With HSE06, we obtain for rhombohedral PbZrO3 (space group No. 161) a computed minimum direct energy gap of 4.13 eV and a computed band gap including spin-orbit coupling of 3.85 eV. With HSE06, we obtain for BaLaMgTaO6 (space group No. 146) a computed minimum direct energy gap of 5.86 eV, a computed band gap including spin-orbit coupling of 5.79 eV, a crystal density of 7.29 g/cm³ and an E_compound − E_competing phases of 29 meV atom⁻¹. With HSE06, we obtain for LiAgSiS3 (space group No. 14) a computed minimum direct energy gap of 3.48 eV. With HSE06, we obtain for AsTe3 (space group No. 2) a computed minimum direct energy gap of 0.45 eV and a computed band gap including spin-orbit coupling of 0.37 eV. Calculations on MoTeF12 (space group No. 11) with HSE06 yield a computed minimum direct energy gap of 6.00 eV. Calculations on NbReO6 (niobium rhenium oxide) (space group No. 2) with HSE06 yield a computed minimum direct energy gap of 1.94 eV and a computed band gap including spin-orbit coupling of 1.94 eV. With HSE06, we obtain for Sc2S3 (scandium sulfide) (space group No. 70) a computed minimum direct energy gap of 2.02 eV. Experiment gives it a band gap of 2.8 eV. Calculations on Dy3YSe6 (dysprosium yttrium selenide) (space group No. 148) with HSE06 (remark: 4f levels left out) yield a computed minimum direct energy gap of 3.06 eV and a computed band gap including spin-orbit coupling of 2.93 eV. Calculations on ordered BeSiSb0.25As1.75 (space group No. 1) with HSE06 yield a computed minimum direct energy gap of 1.56 eV and a computed band gap including spin-orbit coupling of 1.19 eV. Calculations on zinc-blende GaSb (space group No. 216) with HSE06 yield a computed minimum direct energy gap of 0.86 eV and a computed band gap including spin-orbit coupling of 0.62 eV. When GaSb (F-43m) is measured, the band gap is 0.7 eV (sphalerite) and the band gap is 0.7 eV (zincblende, 300 K). With HSE06, we obtain for ordered Ba0.2Sr0.8O (space group No. 12) a computed minimum direct energy gap of 4.43 eV. With HSE06, we obtain for BaBi2O4 (barium bismuth oxide) (space group No. 12) a computed minimum direct energy gap of 3.74 eV. Calculations on Ga4GeSb2Se (space group No. 121) with HSE06 yield a computed minimum direct energy gap of 0.72 eV and a computed band gap including spin-orbit coupling of 0.52 eV. Calculations on ZnAl2SiN4 (space group No. 7) with HSE06 yield a computed minimum direct energy gap of 5.07 eV. Calculations on TlCo3O6 (space group Cmcm) with r²SCAN yield a computed minimum direct energy gap of 0.38 eV. With HSE06, we obtain for LiCu5Mg3Zn4Al4Se16 (space group No. 1) a computed minimum direct energy gap of 2.07 eV. Calculations on Si15O8N14 (space group No. 7) with HSE06 yield a computed minimum direct energy gap of 4.98 eV. With HSE06, we obtain for Ba11Bi4Te5 (barium bismuth telluride) (space group No. 9) a computed minimum direct energy gap of 1.61 eV and a computed band gap including spin-orbit coupling of 1.16 eV. Calculations on KTlIn2Se4 (potassium thallium indium selenide) (space group No. 124) with HSE06 yield a computed minimum direct energy gap of 2.81 eV and a computed band gap including spin-orbit coupling of 2.43 eV. Calculations on Na3CuNb2Sb2O12 (space group No. 2) with HSE06 yield a computed minimum direct energy gap of 2.02 eV. Calculations on CuMg2GaSe4 (copper magnesium gallium selenide) (space group No. 121) with HSE06 yield a computed minimum direct energy gap of 2.22 eV and a computed band gap including spin-orbit coupling of 2.15 eV. Calculations on NaBiS2 (sodium bismuth sulfide) (space group No. 92) with r2SCANh yield a computed minimum direct energy gap of 1.98 eV and a crystal density of 5.11 g/cm³. Measurements on NaBiS2 (alloy, Fm-3m) find a band gap of 1.4 eV (nanostructure, optical absorption). Calculations on BeCO3 (space group No. 167) with HSE06 yield a computed minimum direct energy gap of 6.79 eV. Calculations on Sr4Ce4O11(O2) (space group No. 6) with r2SCANh yield a computed minimum direct energy gap of 3.64 eV, a computed band gap including spin-orbit coupling of 3.44 eV, a crystal density of 5.75 g/cm³ and an E_compound − E_competing phases of 40 meV atom⁻¹. Calculations on PbAs4O12 (space group No. 148) with HSE06 yield a computed minimum direct energy gap of 3.68 eV and a computed band gap including spin-orbit coupling of 3.60 eV. With HSE06, we obtain for Lu2Co3O7 (space group Pnnm) a computed minimum direct energy gap of 1.09 eV. Calculations on ErMoO4Cl (space group No. 12) with HSE06 (remark: 4f levels left out) yield a computed minimum direct energy gap of 4.15 eV and a computed band gap including spin-orbit coupling of 3.73 eV. With HSE06, we obtain for PbSn3O8 (lead tin oxide) (space group No. 65) a computed minimum direct energy gap of 1.99 eV. With HSE06+D3, we obtain for In(NO3)(OH)F (space group No. 12) a computed minimum direct energy gap of 5.18 eV, a computed band gap including spin-orbit coupling of 5.18 eV, a crystal density of 3.23 g/cm³ and an E_compound − E_competing phases of 20 meV atom⁻¹. With HSE06, we obtain for NaSbS2 (space group No. 148) a computed minimum direct energy gap of 2.70 eV, a computed band gap including spin-orbit coupling of 2.47 eV, a crystal density of 3.39 g/cm³ and an E_compound − E_competing phases of 19 meV atom⁻¹. When NaSbS2 (C2/c) is measured, the optical gap is 1.73 eV (at room temperature, by diffuse reflectance, on a powder). When NaSbS2 (alloy, Fm-3m) is measured, the smallest direct gap is 2.0 eV (film, optical absorption). When NaSbS2 (β, NaCl type, high-temperature modification, Fm-3m) is measured, the density is 3.6 g/cm³ (X-ray density). With r2SCAN+rVV10, we obtain for AcBr3 (actinium bromide) (space group No. 176) a computed minimum direct energy gap of 4.55 eV. With HSE06, we obtain for Ba2P2S6 (space group No. 164) a computed minimum direct energy gap of 2.68 eV. Experiment gives Ba2P2S6 (P21/c) a band gap of 4.3 eV (powder, 295 K, UV-vis diffuse reflectance).